Calculated properties

PBE gives Cr3 O8 Si1 [Pmmm] (+1.6% [001] uniaxial strain) a longest O bond length in the first coordination shell of 2.016 Å and a mean transverse normal strain of -0.170 %. SevenNet-l3i5 (machine-learned potential) gives ordered Mg0.5Zn0.5O [P3m1] (under biaxial strain of +1.5% in the (0001) plane) an energy relative to the unstrained structure of 3.232 meV per atom and an average of the two in-plane principal stresses (tension taken as positive) of 2.741 GPa. PET-MAD-S 1.6 (machine-learned potential) predicts that Hf1 O4 Si1 [Cmmm] (under biaxial strain of -1.2% in the (100) plane) has a volume per atom of 10 Å^3/atom. In experiments on unstrained Hf1 O4 Si1 (I41/amd), the volume is 10.73 Å³/atom (diffraction). PET-OMat-S (machine-learned potential) predicts that Al1 In1 N7 Sc5 [Cm] (-2.4% (001) biaxial strain, out-of-plane dimension fixed) has an energy relative to the unstrained structure of 20.93 meV per atom and an average of the two in-plane principal stresses (tension taken as positive) of -12.99 GPa. PBE predicts that Co2 Ir1 [P3m1] (under biaxial strain of -3% in the (0001) plane) has a density of states within about 0.4 eV of the Fermi energy of 1.131 states/eV per atom, a highest spin moment of any atom of 1.677 μB, an energy relative to the unstrained structure of 42.68 meV per atom and an average of the two in-plane principal stresses (tension taken as positive) of -19.65 GPa. optB88-vdW gives Ga1 In2 Sb3 [Imm2] a G_Hill of 20.29 GPa, a Young's modulus E in the Hill approximation of 51.72 GPa, a VRH Poisson's ratio of 0.275, an empirically predicted hardness HV of 3.063 GPa, a vL (polycrystal) of 3.511 km s⁻¹ and a transverse elastic wave velocity in the polycrystal of 1.957 km s⁻¹. PBE predicts that Ba2ZrTiO6 [P4mm] has an E_f of -3.2 eV atom⁻¹. RPBE predicts that B3 Ir2 [C2/m] (+1.5% [001] uniaxial strain) has a calculated band-gap energy of 0.0 eV. PBEsol gives TiO2-II (+1.6% [001] uniaxial strain) an a-axis lattice constant of 4.511 Å, a lattice parameter b of 5.478 Å, a lattice constant c of 4.964 Å, a calculated density of 4.325 g/cm3, an average nearest-neighbor distance ⟨dNN⟩ of 1.876 Å and a shortest O–neighbor distance in the first coordination shell of 1.876 Å. In the lab, TiO2 (Pbcn) shows a = 4.531, b = 5.501, c = 4.906 Å (powder, on the paper's own axes). In the lab, unstrained TiO2 (columbite TiO2-II, Pbcn) shows a density of 4.33 g/cm³. PBE gives a two-dimensional structure of Br1 Ga1 S1 (in the CrSBr lattice) an E_vac − E_VBM of 5.6 eV. PBE+U gives Y3VO7 [C2221] a highest spin moment of any atom of 0.000 μB. CHGNet 0.3.0 (machine-learned potential) predicts that diamond cubic Si has a bulk modulus of 70 GPa. In experiments on Si (Fd-3m), the bulk modulus is 102 GPa (diamond structure, single crystal). revTPSS predicts that ordered Sn0.25Si0.25Ge0.5 [R3m] (+0.8% [0001] uniaxial strain) has a density of states within about 0.2 eV of the Fermi energy of 0.054 states/eV per atom, an energy relative to the unstrained structure of 0.600 meV per atom and a σ_uniaxial (tensile > 0) of 0.927 GPa. PBEsol predicts that C1 N4 Si2 [P2_1/m] (+2% [010] uniaxial strain) has an a-axis lattice constant of 7.181 Å, a lattice parameter b of 2.812 Å, a lattice constant c of 7.255 Å, a calculated density of 3.227 g/cm3, an average nearest-neighbor distance ⟨dNN⟩ of 1.582 Å and a shortest Si–neighbor distance in the first coordination shell of 1.714 Å. PBEsol predicts that ordered TiSi0.5Ge0.5 [C2/m] (under biaxial strain of +2% in the (001) plane) has a density of states within about 0.2 eV of the Fermi energy of 0.614 states/eV per atom, an energy relative to the unstrained structure of 7.940 meV per atom and an average of the two in-plane principal stresses (tension taken as positive) of 4.655 GPa. vdW-DF predicts that a sheet of MnBi2Te4 has an E_vac − E_VBM of 4.7 eV. WC predicts that Bi2 Fe2 Li1 Na1 [P4mm] has a density of states within about 0.2 eV of the Fermi energy of 0.377 states/eV per atom and a highest spin moment of any atom of 2.409 μB. HSE06@PBE gives S2 Se1 Zn3 [R3] a calculated band-gap energy of 2.9 eV. PET-OMat-S (machine-learned potential) gives AgCu4CoSn2 [R3m] a bulk modulus of 111 GPa. PBE predicts that O4 Ti1 W1 [Cmmm] (under biaxial strain of -1.2% in the (001) plane) has a longest W bond length in the first coordination shell of 2.027 Å and a lattice strain Δd/d0 of the (001) planes of 1.088 %. PBE predicts that Mn2 Sn1 W1 [Fm-3m] has a mean Fermi velocity ⟨vF⟩ of 2.790 10⁵ m/s. r2SCAN gives N1 Ta1 [P6_3/mmc] a density of states within about 0.2 eV of the Fermi energy of 0.143 states/eV per atom, a G_Hill of 235.1 GPa, a Young's modulus E in the Hill approximation of 579.0 GPa, an elastic stiffness coefficient c11 of 686.3 GPa, an elastic stiffness coefficient c12 of 240.7 GPa and an elastic stiffness coefficient c13 of 173.2 GPa. In experiments on N1 Ta1 (hcp), the Young's modulus is 575.6 GPa. HSE06@PBE gives a two-dimensional structure of Ga2 In2 S1 Se3 (+0.75% in-plane biaxial strain) a calculated band-gap energy of 2.4 eV. PBE predicts that Hg1 O6 Sn2 Zn1 [R3] (under biaxial strain of +2.4% in the (0001) plane) has an a-axis lattice constant of 5.655 Å, a lattice constant c of 14.40 Å, a calculated density of 7.486 g/cm3, an average nearest-neighbor distance ⟨dNN⟩ of 2.119 Å, a shortest O–neighbor distance in the first coordination shell of 2.091 Å and a longest O bond length in the first coordination shell of 2.408 Å.